Simulation summary

PBEsol+D3 predicts that InP has a polycrystalline shear modulus in the Voigt-Reuss-Hill approximation of 31.66 GPa, a Hill Young's modulus E_H of 82.58 GPa, a single-crystal elastic constant C11 of 96.72 GPa, a single-crystal elastic constant C12 of 57.02 GPa, a single-crystal elastic constant C44 of 43.30 GPa and a VRH Poisson's ratio of 0.304. As measured, it has a shear modulus of 34.3 GPa (isotropic average of measured elastic constants), a Young's modulus of 93.8 GPa (zincblende, isotropic polycrystal average), a C11 of 102.2 GPa (zinc blende, 300 K), a C12 of 57.6 GPa (single crystal, 298 K), a C44 of 46 GPa (single crystal, 298 K) and a Poisson's ratio of 0.36. DFT (PBE) predicts that ordered Ga0.2Al0.8P0.2Sb0.8(11-20) surface [R3m] (8.5 Å film) (remark: doubtful: it includes the strain energy of another functional's geometry) has a surface energy per unit area of 0.5 J m⁻².